Simulation summary

zircon-type CaCrO4(110) surface, thickness t = 7.8 Å | DFT-PBE (remark: doubtful) | calculated smallest direct gap 2.168 eV
In2AlAsSb2(11-20) surface in P3m1, thickness t = 4.4 Å | DFT-PBE | calculated smallest direct gap 1.528 eV
Ge2N2O(010) surface in Cmc2_1, thickness t = 8.7 Å | DFT-PBE | calculated smallest direct gap 1.695 eV
B2NP in R3m | HSEsol | calculated smallest direct gap 2.273 eV
4H-SiC in P6_3mc | RPBE | calculated smallest direct gap 3.352 eV; vs experiment: SiC (3C, F-43m): smallest direct gap = 6.0 eV (298 K)
MoCr2Ge6 in C222 | PBEsol0 (remark: doubtful: the step to a band edge, which was taken from another method's bands, may not hold here) | calculated smallest direct gap 1.657 eV
fluorite-type BaF2(111) surface, thickness t = 7.2 Å | hybrid DFT (HSE06) | calculated smallest direct gap 7.740 eV; vs experiment: bulk BaF2 (fluorite, Fm-3m): smallest direct gap = 11.0 eV (single crystal, Γ15-Γ1 interband transition, above exciton peak, reflection spectra)
B4N3P in Cm, (010) surface, 4.1 Å film | HSE06@PBE | calculated smallest direct gap 2.852 eV
PbSnSSe(11-20) surface in P3m1, thickness t = 6.2 Å | DFT-PBEsol | calculated smallest direct gap 0.885 eV
delafossite CuScO2(10-10) surface in R-3m, thickness t = 5.5 Å | DFT-PBEsol | calculated smallest direct gap 0.924 eV; vs experiment: bulk CuScO2 (3-layer polytype, R-3m): optical gap = 3.88 eV (powder, UV-vis absorption spectra)
WMoSe4 in Pmmn, sheet, 3 layers | r2SCAN+D3(BJ)-ATM | calculated smallest direct gap 1.473 eV; vs experiment: bulk WMoSe4 (alloy, P63/mmc): smallest direct gap = 1.56 eV (optical absorption at room temperature)
MgCdZn2Te4(010) surface in Cm, thickness t = 4.5 Å | WC | calculated smallest direct gap 2.481 eV
ZnSiN2(11-20) surface in R3m, thickness t = 7.7 Å | PBEsol+D3(BJ) | calculated smallest direct gap 1.247 eV
CuCl in P4_2/ncm | hybrid DFT (HSE06) | calculated smallest direct gap 3.695 eV; vs experiment: CuCl (F-43m): band gap = 3.4 eV (0 K)
beta-Si3N4 in P63/m, (0001) surface, 7.3 Å film | DFT (LDA) | calculated smallest direct gap 1.938 eV; vs experiment: bulk Si3N4 (c (cubic), Fd-3m): band gap = 4.8 eV
scheelite-type AgReO4(001) surface, thickness t = 5.8 Å | HSEsol | calculated smallest direct gap 4.014 eV